| Formula | Space group | System | Theory | V/N [Å³/atom] | measured |
|---|---|---|---|---|---|
| InSbSe3 | R3m, No. 160 | under an applied pressure of 8 GPa | GGA-PBEsol | 21.9 | - |
| Cd3PbS3Se | P3m1, No. 156 | - | GGA-PBE | 29.4 | - |
| Sc5NiN6 | P-3m1, No. 164 | - | GGA-PBE | 10.9 | - |
| wurtzite aluminium nitride | P63mc, No. 186 | -0.8% uniaxial strain parallel to [11-20] | PBE+D3(BJ) | 10.4 | unstrained AlN (P63mc): volume = 10.43 Å³/atom (diffraction) |
| SnO2 (stannic oxide) | Fddd, No. 70 | - | MACE-MPA-0 (machine-learned potential) | 23.5 | SnO2 (P42/mnm): volume = 11.92 Å³/atom (diffraction) |
| MgCd4ZnS6 | P3m1 | - | PET-MAD-S 1.6 (machine-learned potential) | 23.9 | - |
| Sn2Si2CGe3 | Amm2, No. 38 | +1% uniaxial strain parallel to [010] | GGA-PBEsol | 21.3 | - |
| KBiHf2O6 | Pmm2 | -3% uniaxial strain along [010] | r²SCAN | 13.8 | - |